Q: What does WC give for BaMg4Y in #187?
A: The formation energy is -0.06 eV atom⁻¹.

Task: estimate the PBEsol result for hafnium(IV) oxide in #29.
Answer: formation energy -3.55 eV atom⁻¹
In experiments on HfO2 (phase not stated), the formation enthalpy is -266 kcal/mol (298 K).

Q: What does optB86b-vdW give for ordered Zr0.5Ti0.5Se1.5Te0.5 in #6 (remark: doubtful: it includes the strain energy of another functional's geometry)?
A: The formation energy is -1.12 eV atom⁻¹.

Q: What does PBEsol give for Ga2S2Se in #9?
A: The formation energy is -0.64 eV atom⁻¹.

Q: What does LDA give for O9Pb3TiZr2 in #6 (remark: doubtful: it includes the strain energy of another functional's geometry)?
A: The formation energy is -2.73 eV atom⁻¹.

Q: What does PBE give for ordered Si0.5Ge0.3Sn0.2 in #160?
A: The formation energy is 0.10 eV atom⁻¹.

Task: estimate the LDA result for a two-dimensional structure of BrGaS in #59 (1 layer).
Answer: formation energy -0.89 eV atom⁻¹

Q: What does r2SCAN+D3(BJ) give for ordered Al0.25Ga0.75Te0.375Se0.375S0.25 in #6?
A: The formation energy is -0.60 eV atom⁻¹.

Task: estimate the LDA result for ordered Ba0.5Sr0.5Zr0.5Ti0.5O3 in #216.
Answer: formation energy -3.58 eV atom⁻¹

Q: What does PW91 give for Cu3Au-type Ir3Zr (remark: doubtful: it includes the strain energy of another functional's geometry)?
A: The formation energy is -0.75 eV atom⁻¹.

Task: estimate the LDA result for Cu2Ti in #63.
Answer: formation energy -0.14 eV atom⁻¹

Task: estimate the PBEsol result for Ge3Pd5Pt in #38 (remark: doubtful: it includes the strain energy of another functional's geometry).
Answer: formation energy -0.55 eV atom⁻¹

Q: What does PET-OMat-S+D3(BJ) (machine-learned potential) give for Ga3Te2Se in Cm?
A: The formation energy is -0.38 eV atom⁻¹.

Task: estimate the PBE+D3 result for chalcopyrite GaP0.5As0.5 (remark: doubtful: it includes the strain energy of another functional's geometry).
Answer: formation energy -0.38 eV atom⁻¹

Task: estimate the RPBE result for BC5Li in #38 (remark: doubtful: it includes the strain energy of another functional's geometry).
Answer: formation energy -0.27 eV atom⁻¹

Q: What does PET-OMat-S (machine-learned potential) give for N3Sc2Y in #47?
A: The formation energy is -1.85 eV atom⁻¹.

Q: What does r2SCAN give for As3Sn4 in #166 (remark: doubtful: it includes the strain energy of another functional's geometry)?
A: The formation energy is -0.05 eV atom⁻¹.

Q: What does PBEsol give for Al8Cd2NiPt in #10?
A: The formation energy is -0.24 eV atom⁻¹.

Q: What does PBE give for Fe3Ni2 in C2/m?
A: The formation energy is 0.00 eV atom⁻¹.

Task: estimate the PET-OMAD-S (machine-learned potential) result for CNTi4 in #119.
Answer: formation energy -1.09 eV atom⁻¹

Task: estimate the r2SCAN result for orthorhombic CKNS.
Answer: formation energy -0.56 eV atom⁻¹
As measured, it has a formation enthalpy of -200.2 kJ/mol (298 K).

Q: What does PET-OMAD-S (machine-learned potential) give for ordered Hf0.5Zr0.5Si in #31?
A: The formation energy is -0.97 eV atom⁻¹.

Q: What does RPBE+D3 give for MgZnSSe in P3m1 (remark: doubtful: it includes the strain energy of another functional's geometry)?
A: The formation energy is -1.02 eV atom⁻¹.

Task: estimate the LAK result for thortveitite (scandium pyrosilicate) in #12 (remark: doubtful: it includes the strain energy of another functional's geometry).
Answer: formation energy -3.49 eV atom⁻¹

Q: What does PET-MAD-S 1.6 (machine-learned potential) give for Al2As3B in #156?
A: The formation energy is -0.24 eV atom⁻¹.

Q: What does r2SCAN+D3(BJ) give for a two-dimensional structure of ordered ZrS0.5Se1.5 in #8 (1 layer)?
A: The formation energy is -1.56 eV atom⁻¹.

Q: What does vdW-DF-C09 give for BaTe6Zr in #38 (remark: doubtful: it includes the strain energy of another functional's geometry)?
A: The formation energy is -0.74 eV atom⁻¹.

Task: estimate the PET-OMAD-S (machine-learned potential) result for AlCu in #123.
Answer: formation energy -0.18 eV atom⁻¹
Measurements on AlCu (C2/m) find a formation enthalpy of -9.8 kcal/mol (298 K).

Task: estimate the PBE result for ordered Ta0.25Nb0.75P in #8 (remark: doubtful: it includes the strain energy of another functional's geometry).
Answer: formation energy -1.02 eV atom⁻¹

Task: estimate the PBEsol result for MnP-type nickel monosilicide in #62.
Answer: formation energy -0.59 eV atom⁻¹
Experiment gives it a formation enthalpy of -86.3 kJ/mol.

Q: What does revPBE+D3(BJ) give for ordered Ga0.5Al0.5Sb in #160 (remark: doubtful: it includes the strain energy of another functional's geometry)?
A: The formation energy is -0.05 eV atom⁻¹.

Task: estimate the MACE-MPA-0 (machine-learned potential) result for Cd2Hg2ZnTe5 in R3m.
Answer: formation energy -0.36 eV atom⁻¹